tetragonal BiGa₂Se₄ [No. 126]; r2SCAN+rVV10; phonon contribution to the Helmholtz free energy (T = 50 K) 26 meV/atom; phonon contribution to the Helmholtz free energy (T = 100 K) 20 meV/atom; phonon contribution to the Helmholtz free energy (T = 200 K) -4 meV/atom; phonon contribution to the Helmholtz free energy (T = 298 K) -39 meV/atom; phonon contribution to the Helmholtz free energy (T = 600 K) -191 meV/atom; phonon contribution to the Helmholtz free energy (T = 1000 K) -451 meV/atom
orthorhombic antimony sulfide bromide [No. 62]; HSE06; clamped-ion dielectric permittivity ε(∞) 7.25; real part of the refractive index 2.69; refractive index anisotropy (Δn) 0.707; below-bandgap Fresnel reflectance 0.210; electronic polarizability 13.0 Å³ per formula unit
hexagonal Cu₄(NH₃)(CN₂)₂ [No. 186]; r2SCAN; u_rms,∥c(H, 298 K) 0.186 Å; 298 K rms displacement ⟨u_⊥c²⟩^(1/2) of hydrogen atoms 0.215 Å
ZrCuSiP [P4/nmm]; r2SCAN; mean linear thermal expansivity at 1000 K 11.1 ppm/°C; mean linear thermal expansivity at 1300 K 11.2 ppm/°C
monoclinic Sr₂Sb₂O₂Te₃ [No. 12], n-type conduction; HSE06 with spin–orbit coupling; S (600 K, doping 1e+18 cm⁻³) -528 uV/K; S (600 K, doping 1e+19 cm⁻³) -415 uV/K; S (600 K, doping 1e+20 cm⁻³) -225 uV/K; S (600 K, doping 1e+21 cm⁻³) -90 uV/K
Ti3SiC2 [P63/mmc], at 300 K; r2SCAN (remark: metallic, and in good metals electrons carry most of the heat; the lattice part leaves out scattering by electrons, so may be too high); carrier thermal conductivity at 300 K according to the Wiedemann–Franz law 39 W/(m K); phononic part of the thermal conductivity 19 W/(m K); κ_lat without phonon-isotope scattering 20 W/(m K); phonon thermal conductivity for a grain size of 100 nm 10 W/(m K); thermal diffusivity α (lattice only) 7.6 mm²/s; isochoric heat capacity Cv 2.55 MJ/(m³ K); mode-heat-capacity-weighted average anharmonic linewidth as a percentage of frequency 1.3 [measured: thermal conductivity 43 W/(m K) (312 MAX phase, ceramic, 298 K)]
tetragonal double perovskite Sr₂GaSbO₆; r2SCAN; mean linear thermal expansivity at 100 K 4.9 ppm/°C; mean linear thermal expansivity at 200 K 8.1 ppm/°C; mean linear thermal expansivity at 300 K 9.7 ppm/°C; mean linear thermal expansivity at 400 K 10.5 ppm/°C; mean linear thermal expansivity at 500 K 11.0 ppm/°C; mean linear thermal expansivity at 700 K 11.4 ppm/°C
monoclinic LaV₃O₉ [No. 11], n-type conduction; r2SCAN with spin–orbit coupling; S (900 K, doping 1e+18 cm⁻³) -803 uV/K; S (900 K, doping 1e+19 cm⁻³) -605 uV/K; S (900 K, doping 1e+20 cm⁻³) -406 uV/K; S (900 K, doping 1e+21 cm⁻³) -207 uV/K
α-gallia [No. 167]; r2SCAN; αa (300 K) 6.3 ppm/°C; axial thermal expansivity (1/b)(db/dT) at 300 K 6.3 ppm/°C; coefficient of thermal expansion (CTE) in the c direction at 300 K 8.6 ppm/°C [measured: linear thermal expansion coefficient 11 10⁻⁶/K (α (corundum), powder, along c), linear thermal expansion coefficient 9.347 10⁻⁶/K (along c, 273 K, constant)]
Ba3MoO6 [C2/m], holes; HSE06 with spin–orbit coupling; S (600 K, doping 1e+18 cm⁻³) 690 uV/K; S (600 K, doping 1e+19 cm⁻³) 492 uV/K; S (600 K, doping 1e+20 cm⁻³) 299 uV/K; S (600 K, doping 1e+21 cm⁻³) 144 uV/K
triclinic Gd₃BiO₇ [No. 2]; r2SCAN and HSE06; static εr 18.1
hexagonal SmPtAs [No. 194]; r2SCAN; electron–phonon mass-enhancement parameter λ 0.28; relative contribution of the three lowest phonon branches to λ 21 %; Tc (superconducting, no 4f moments) 0.00 K; superconducting transition temperature from an anisotropic calculation without 4f moments 0.00 K; phonon-enhanced Sommerfeld coefficient 2.4 mJ/(K² mol of formula units); D(EF) including both spins 0.27 per eV per atom